Computed values

Compound  Symmetry  System  Functional  Remark  Result  measured
La2 O3  P6/mmm  -  PBEsol  -  V/N 22.3 Å³ per atom  La2 O3 (Ia-3): volume 18.62 Å³/atom (diffraction)
Si2 Th3  P4/mbm  +1% biaxial strain in the (100) plane  SevenNet-l3i5 (machine-learned potential)  -  E<sub>strain</sub> 2.065 meV atom⁻¹; mean in-plane stress (negative in compression) 1.279 GPa  -
O6 Pb2 Sn1 Ti1  P2<sub>1</sub>/c  +3% biaxial strain in the (001) plane, other dimensions held  LDA  -  effective mass of electrons 0.39 m₀  -
Be1 Se1 Te1 Zn1  P3m1  +1.5% biaxial strain in the (0001) plane  PET-OMat-S (machine-learned potential)  -  E<sub>strain</sub> 3.925 meV atom⁻¹; mean in-plane stress (negative in compression) 1.754 GPa  -
GeS<sub>2</sub>-II  -  -  GW (G0W0 from PBE)  -  calculated energy gap 3.49 eV  GeS2 (amorphous): optical gap 3.15 eV
Br2 F1 Rb1  P4/mmm  -  TPSS  -  m<sub>h</sub>* (harmonic average over directions) 1.682 m₀  -
ZrSi2-type TiGe<sub>2</sub>  -  -  PBE  -  calculated energy gap 0.00 eV  TiGe2 (Fddd): band gap 0 eV (metallic, no gap)
Ag1 Br1 Cl1 Li1  P4/mmm  +2.4% biaxial strain in the (100) plane  PBE  -  length of lattice vector c 5.741 Å; density 4.258 g/cc; average nearest-neighbour interatomic distance 2.797 Å; minimum distance from Li to its nearest neighbors 2.797 Å; longest Li–neighbour distance in the first coordination sphere 2.870 Å; perpendicular strain ε<sub>⊥</sub> along the (100) normal -2.435 %  -
wurtzite ZnO  P63mc  -  PBE  -  effective mass of electrons 0.13 m₀  electron mass 0.29 m_e (single crystal, polaron mass, nearly isotropic, cyclotron resonance)
CoAg  P-6m2  -3% uniaxial strain along [11-20], other dimensions held  EAM (force field)  -  E<sub>strain</sub> 9.776 meV atom⁻¹; σ (uniaxial, tension positive) -7.598 GPa  -
TiPdSi2  Pmn21  -  PBEsol  -  formation energy from the elements -0.60 eV per atom  -
C2 N2 Nb3 Si1  P-6m2  -  PBE  -  formation energy from the elements -0.35 eV per atom  -
Al1 Ga1 O3  R3c  -1.5% uniaxial strain along [0001]  PBEsol  -  unit-cell edge length a 4.906 Å; length of lattice vector c 13.01 Å; density 5.319 g/cc; average nearest-neighbour interatomic distance 1.882 Å; minimum distance from Ga to its nearest neighbors 1.913 Å; longest Ga–neighbour distance in the first coordination sphere 2.092 Å  -
C1 N2 V1 Zr2  I4mm  -  MACE-MPA-0 (machine-learned potential)  -  lowest ω<sub>opt</sub>(Γ) (< 0 if imaginary) 68.24 1/cm  -
C1 Ge4 Si3 Sn2  R3m  -  PET-MAD-S 1.6 (machine-learned potential)  -  Voigt–Reuss–Hill shear modulus 31.28 GPa; Young's modulus (Voigt–Reuss–Hill average) 81.81 GPa; C11 102.5 GPa; C12 56.38 GPa; C13 40.51 GPa; C33 164.4 GPa  -
O2 Ti1  Pca2<sub>1</sub>  on the lattice of HfO2  HSE06  -  calculated energy gap 3.34 eV  unstrained O2 Ti1 (anatase, I41/amd): band gap 3.25 eV
SrLaCuO4  I4mm  -1.5% biaxial strain in the (001) plane  PBEsol  -  V/N 12.7 Å³ per atom  -
Bi2 Se2 Te1  -  two-dimensional structure  r2SCAN  -  electron affinity 4.54 eV  -
AlCu  P4/mmm  -  PBE+D3  -  V/N 12.9 Å³ per atom  AlCu (C2/m): volume 14.03 Å³/atom (diffraction)
Ba1 O3 Re1  P6<sub>3</sub>mc  -  MACE-MPA-0 (machine-learned potential)  doubtful: it relaxed to a cell whose proportions differ from the given one's by over 8%  C44 3.42 GPa; ν (Hill average) 0.367  -
Cl5 K1 Sn2  I4/mcm  at 4 GPa  PBE  -  static dielectric constant ε<sub>0</sub> 36.2  -
AlB5N6  P-62m  at 1.5 GPa  GFN1-xTB (tight binding)  -  V/N 9.4 Å³ per atom  -
As3 B1 In2  P3m1  -  LDA  -  electronic DOS in a window of about ±0.2 eV centered on the Fermi energy 0.075 states/eV per atom  -
matlockite-type SrFBr  P4/nmm  -  PBE  doubtful  m<sub>h</sub>* (harmonic average over directions) 1.226 m₀  -